First-principles data

crystal; symmetry; case; theory; remark; result; experiment
KO3Br; -; thin (11-20)-oriented layer, with a thickness of about 12 Å; DFT (PBEsol); -; ionization energy 6.53 eV; -
gallium oxide (Ga2O3); -; thin (100)-oriented layer, thickness ~12 Å, Al replacing the outermost Ga atoms; DFT (PBE); -; ionization energy 6.75 eV; -
manganese sulfide (MnS); Fm-3m; -; DFT (PBEsol); not the ground state; "density of states within about 0.2 eV of the Fermi level 0.621 states/eV per atom; mean Fermi velocity 5.741 10⁵ m/s; spin polarisation near the Fermi level -20.72 %; largest spin moment on one atom 3.830 μB"; ordered moment 4.54 μB (for Mn, at 4.2 K, by neutron diffraction)
WVSe2S2; -; isolated sheet; r2SCAN meta-GGA; doubtful; density of states within about 0.4 eV of the Fermi level 0.452 states/eV per atom; -
Sn2SiGeO8; Pm; -; DFT (PBE); -; bulk modulus 199 GPa; -
BeTe; F-43m; -; GFN1-xTB (tight binding); -; volume 21.4 Å³ per atom; -
chalcopyrite zinc germanium arsenide(110) slab; -; film thickness 4.1 Å; DFT (PBEsol); -; ionization energy 5.38 eV; -
WGeSi; C2/m; -; PET-OMAD-S (machine-learned potential); -; lowest optical phonon at the zone centre (negative if imaginary) 95.14 cm⁻¹; -